1. CuPb2As3 in Cc, +1.5% biaxial strain in the (010) plane: r2SCAN (remark: without LO-TO splitting) highest zone-center phonon 224 cm-1
2. InAlP2 in P3m1, +1.5% (0001) biaxial strain: PBEsol (remark: without LO-TO splitting) highest zone-center phonon 405 cm-1
3. C15 TaV2: r2SCAN (remark: without LO-TO splitting) highest zone-center phonon 357 cm-1
4. LaPd2Ga in R-3m: r2SCAN (remark: without LO-TO splitting) highest zone-center phonon 191 cm-1
5. beta-Ge3N4, external pressure of 5 GPa: r2SCAN+D3(BJ)-ATM (remark: without LO-TO splitting) highest zone-center phonon 950 cm-1 [experiment: Ge3N4 (Fd-3m) at ambient pressure: highest zone-centre phonon = 854 cm⁻¹ (polycrystal, Raman)]
6. NbNi3 in Pmmn, -0.8% (010) biaxial strain: PET-OMat-S (machine-learned potential) (remark: without LO-TO splitting) highest zone-center phonon 269 cm-1
7. Rh3PtGa2 in P2/m, +2% (001) biaxial strain: MACE-MPA-0 (machine-learned potential) (remark: without LO-TO splitting) highest zone-center phonon 219 cm-1
8. CaB2ZrS3O3 in P1: r2SCAN (remark: without LO-TO splitting) highest zone-center phonon 1263 cm-1
9. Ba2CuAu in P63/mmc, +1.5% [1-100] uniaxial strain, lateral dimensions fixed: PBEsol (remark: without LO-TO splitting) highest zone-center phonon 142 cm-1
10. BaSrCuO2Se in I4/mmm, (001) plane strained biaxially by +1.5%, remaining dimensions unchanged: PBEsol (remark: without LO-TO splitting) highest zone-center phonon 441 cm-1
11. Na2AuCuTe2 in P-6m2: MACE-MPA-0 (machine-learned potential) (remark: without LO-TO splitting) highest zone-center phonon 172 cm-1
12. RhAlF6 in R-3: r2SCAN (remark: without LO-TO splitting) highest zone-center phonon 658 cm-1
13. Ba2PI in R3m: r2SCAN (remark: without LO-TO splitting) highest zone-center phonon 219 cm-1
14. V8SiGe3 in P422, in the Mo8SiGe3 lattice: MACE-MPA-0 (machine-learned potential) (remark: without LO-TO splitting) highest zone-center phonon 282 cm-1
15. SbSeCl in C2/m, +3% (100) biaxial strain: PET-MAD-S 1.6+D3(BJ) (machine-learned potential) (remark: without LO-TO splitting) highest zone-center phonon 224 cm-1
16. Li2Al in Cmmm: r2SCAN (remark: without LO-TO splitting) highest zone-center phonon 388 cm-1
17. CsHS3 in P21: HSE06 (remark: without LO-TO splitting) highest zone-center phonon 2197 cm-1
18. BaSrZr2O6 in Imm2, in the BaSrPb2O6 lattice: MACE-MPA-0 (machine-learned potential) (remark: without LO-TO splitting) highest zone-center phonon 681 cm-1
19. HfPt4S10 in C2/m, on the lattice of HfSn4S10: rVV10 (remark: without LO-TO splitting) highest zone-center phonon 312 cm-1
20. K2NiF4-type Rb2MgF4, ε_[100] = +3%, uniaxial: HSE06 (remark: without LO-TO splitting) highest zone-center phonon 431 cm-1
21. BaCaAg2As2 in P-3m1, (11-20) plane strained biaxially by +2%, remaining dimensions unchanged: BEEF-vdW (remark: without LO-TO splitting) highest zone-center phonon 170 cm-1
22. half-Heusler VCoGe: PET-OMat-S (machine-learned potential) (remark: without LO-TO splitting) highest zone-center phonon 282 cm-1
23. AgCuHgSnTe4 in I-4, at 2 GPa: PBEsol (remark: without LO-TO splitting) highest zone-center phonon 192 cm-1
24. Ta5Ru in C2/m: r2SCAN (remark: without LO-TO splitting) highest zone-center phonon 206 cm-1